DFT results

compound  symmetry  system  theory  remark  result  measured
B1 lanthanum arsenide  -  +1% uniaxial strain along [111]  PBE  -  atomic volume 30 Å^3/atom  unstrained LaAs (Fm-3m): volume 29.09 Å³/atom (diffraction)
Al3AsSb2  P-4m2  +2.25% uniaxial strain along [001]  PET-OMat-S (machine-learned potential)  -  strain energy 2.529 meV/atom; uniaxial tensile stress (negative in compression) 1.323 GPa  -
BN (boron nitride)  P-6m2  +3% uniaxial strain along [11-20]  GFN1-xTB (tight binding)  -  minimum optical phonon frequency ω_min at the Γ point (imaginary modes negative) 10.26 cm⁻¹  -
In2GaPAs2  Cm  +1% biaxial strain in the (001) plane  HSE06+D4  doubtful: the step to a band edge, which was taken from another method's bands, may not hold here  theoretical minimum direct band gap 0.887 eV  -